Computed values

HfNi2Si2 (space group I4/mmm) by DFT-PBE => density of states within about 0.2 eV of the Fermi level 0.526 states/eV per atom
delta-WC, constrained to the WN lattice by DFT (LDA) => density of states within about 0.2 eV of the Fermi level 0.134 states/eV per atom, shear modulus (Hill average) 321.3 GPa, Young's modulus (Hill average) 783.0 GPa, elastic constant C11 846.3 GPa, elastic constant C12 300.8 GPa, elastic constant C13 217.6 GPa; vs expt.: unstrained WC (P-6m2): shear modulus 270 GPa (298 K), C11 720 GPa (single crystal, ultrasonic pulse-echo), C12 254 GPa (single crystal), C13 267 GPa (single crystal); unstrained WC (hexagonal, P-6m2): Young's modulus 720 GPa
Fe4N (space group Pm-3m) by DFT-PBEsol => density of states within about 0.2 eV of the Fermi level 1.207 states/eV per atom, spin polarisation near the Fermi level -35.66 %, largest spin moment on one atom 2.945 μB; vs expt.: ordered moment 3 μB (for Fe, corner site)
NiAs-type CrTe (space group P63/mmc) by DFT-r2SCAN (remark: not the ground state) => density of states within about 0.2 eV of the Fermi level 1.171 states/eV per atom, mean Fermi velocity 3.044 10⁵ m/s, largest spin moment on one atom 3.651 μB; vs expt.: ordered moment 2.45 μB (NiAs type, for Cr)
Ta2Nb2Si3Ge (space group Pm), (001) biaxial strain, ε = -0.75% by TPSS => density of states within about 0.2 eV of the Fermi level 0.374 states/eV per atom
W3Mo2 (space group Fmmm), (001) biaxial strain, ε = -1% by DFT-PBE => density of states within about 0.2 eV of the Fermi level 0.542 states/eV per atom, mean in-plane stress, positive in tension -5.382 GPa
NbSe2, 2D sheet by GFN1-xTB (tight binding) => density of states within about 0.2 eV of the Fermi level 1.607 states/eV per atom
LaPd (space group Cmcm), constrained to the LaAu lattice by DFT-r2SCAN => density of states within about 0.2 eV of the Fermi level 0.793 states/eV per atom, mean Fermi velocity 4.821 10⁵ m/s
Ni2Pd2Si3Ge (space group Pm) by DFT (LDA) => density of states within about 0.2 eV of the Fermi level 0.314 states/eV per atom
Pb5C4Ge (space group P3m1) by r2SCAN+rVV10 => density of states within about 0.2 eV of the Fermi level 0.212 states/eV per atom
ZrTi3N4 (space group C2/m), uniaxial strain ∥ [001]: +1.5% by DFT (LDA) => density of states within about 0.2 eV of the Fermi level 0.390 states/eV per atom, energy relative to the unstrained cell 2.470 meV/atom, uniaxial stress, positive in tension 5.857 GPa
Pd2InAl3 (space group Fmm2) by MS2 => density of states within about 0.2 eV of the Fermi level 0.398 states/eV per atom
Nb2CSi (space group R-3m), under an applied pressure of 5 GPa by DFT-PBE => density of states within about 0.2 eV of the Fermi level 0.669 states/eV per atom, mean Fermi velocity 4.709 10⁵ m/s
ZrSbH3 (space group Cmcm) by DFT-PBEsol => density of states within about 0.2 eV of the Fermi level 0.236 states/eV per atom
Hf2VCN2 (space group Imm2) by DFT-PBEsol (remark: not the ground state; doubtful) => density of states within about 0.2 eV of the Fermi level 0.476 states/eV per atom
In2PSb (space group P4/mmm) by DFT-r2SCAN => density of states within about 0.2 eV of the Fermi level 0.552 states/eV per atom, mean Fermi velocity 7.355 10⁵ m/s
AuSb2 (space group Fm-3m) by DFT (LDA) => density of states within about 0.2 eV of the Fermi level 0.323 states/eV per atom, mean Fermi velocity 11.34 10⁵ m/s, elastic constant C11 109.0 GPa, elastic constant C12 82.76 GPa, elastic constant C44 -7.99 GPa
α-MnTe, (0001) biaxial strain, ε = -2% by DFT (LDA) (remark: doubtful) => density of states within about 0.2 eV of the Fermi level 0.214 states/eV per atom
Li2AgSb (space group Fm-3m) by DFT-r2SCAN => density of states within about 0.2 eV of the Fermi level 0.258 states/eV per atom, mean Fermi velocity 5.911 10⁵ m/s
NbTaC2 (space group P4/mmm), constrained to the HfTaC2 lattice by DFT (LDA) => density of states within about 0.2 eV of the Fermi level 0.345 states/eV per atom, mean Fermi velocity 8.371 10⁵ m/s
rutile-type RuO2, (001) biaxial strain, ε = +1.2% by DFT-PBEsol => density of states within about 0.2 eV of the Fermi level 0.611 states/eV per atom, energy relative to the unstrained cell 3.678 meV/atom, mean in-plane stress, positive in tension 4.812 GPa
AuAgSn2 (space group P-3m1), on the lattice of AuInSn2 by vdW-DF-cx => density of states within about 0.2 eV of the Fermi level 0.438 states/eV per atom, mean Fermi velocity 9.114 10⁵ m/s
AuInSSe (space group P3m1) by PBE+D3(BJ) (remark: doubtful: the k-mesh, or the interpolation on it, may be too coarse) => density of states within about 0.2 eV of the Fermi level 0.229 states/eV per atom
CaPbP (space group P-6m2) by AM05 => density of states within about 0.2 eV of the Fermi level 0.409 states/eV per atom, mean Fermi velocity 6.245 10⁵ m/s
WMo3N4 (space group P-6m2), sheared by +1.2% between the [11-20] and [1-100] axes by DFT-PBEsol => density of states within about 0.2 eV of the Fermi level 0.360 states/eV per atom, energy relative to the unstrained cell 0.975 meV/atom, shear stress 2.630 GPa
Ag3Se2 (space group P-421m), constrained to the Cu3Se2 lattice by LAK => density of states within about 0.2 eV of the Fermi level 0.614 states/eV per atom
MnAl (space group Pm-3m) by DFT-PBE => density of states within about 0.2 eV of the Fermi level 0.999 states/eV per atom, mean Fermi velocity 2.692 10⁵ m/s, spin polarisation near the Fermi level -83.24 %, largest spin moment on one atom 1.859 μB; vs expt.: MnAl (τ, P4/mmm): ordered moment 1.94 μB (for Mn)
GaAs (space group P63/mmc), constrained to the AlAs lattice by PBE+D3(BJ) => density of states within about 0.2 eV of the Fermi level 0.376 states/eV per atom, mean Fermi velocity 8.414 10⁵ m/s
Hf2ZrTi2N5 (space group Imm2), (100) biaxial strain, ε = +1.6% by DFT-r2SCAN => density of states within about 0.2 eV of the Fermi level 0.397 states/eV per atom, energy relative to the unstrained cell 9.489 meV/atom, mean in-plane stress, positive in tension 8.697 GPa
NiW2 (space group Fm-3m) by DFT-PBE => density of states within about 0.2 eV of the Fermi level 1.246 states/eV per atom, mean Fermi velocity 3.560 10⁵ m/s
VW3 (space group Cmmm), +1% biaxial strain in the (001) plane by DFT-PBEsol => density of states within about 0.2 eV of the Fermi level 0.482 states/eV per atom, energy relative to the unstrained cell 4.279 meV/atom, mean in-plane stress, positive in tension 4.481 GPa
ZrTiSi2 (space group Pmn21), +1% biaxial (001) strain at constant perpendicular cell length by rev-vdW-DF2 => density of states within about 0.2 eV of the Fermi level 0.292 states/eV per atom